Computed values

r2SCAN+rVV10 gives C7H6MnN4O2 (#14) an electron effective mass of 3.50 m_e.
r2SCAN+rVV10 gives Hg2KRb2Cl7 (#139) an electron effective mass of 0.44 m_e.
r²SCAN predicts that Yb2Ti2O7 (Fd-3m) has an electron effective mass of 18.00 m_e.
r²SCAN gives Zn3N2 (#206) an electron effective mass of 0.04 m_e. In the lab, Zn3N2 (Ia-3) shows an electron mass of 0.08 m_e (film).
r2SCAN+rVV10 predicts that C26H34N8NiO6S2 (#2) has an electron effective mass of 38.00 m_e.
r2SCAN+rVV10 gives InHg2CsBr4 (#1) an electron effective mass of 1.50 m_e.
r2SCAN+rVV10 gives C26H36Br2N4O6 (P-1) an electron effective mass of 3.80 m_e.
r²SCAN gives CaBeSi2O6 (C2/c) an electron effective mass of 0.54 m_e.
r²SCAN predicts that SnMgCu2Se4 (#31) has an electron effective mass of 0.10 m_e.
r2SCAN+U gives WK2CsF6 (#14) an electron effective mass of 0.56 m_e.
r²SCAN gives ZnAgBaF6 (#5) an electron effective mass of 21.00 m_e.
r2SCAN+rVV10 predicts that Al2HgCsI8 (#147) has an electron effective mass of 3.30 m_e.
r2SCAN+rVV10 gives Cs3PaTe4 (Cmmm) an electron effective mass of 7.50 m_e.
r²SCAN predicts that IrAgF6 (#148) has an electron effective mass of 10.00 m_e.
r²SCAN predicts that AgCeLiSe3 (#11) has an electron effective mass of 45.00 m_e.
r2SCAN+rVV10 gives UBa2Li3Se6 (#12) an electron effective mass of 10.00 m_e.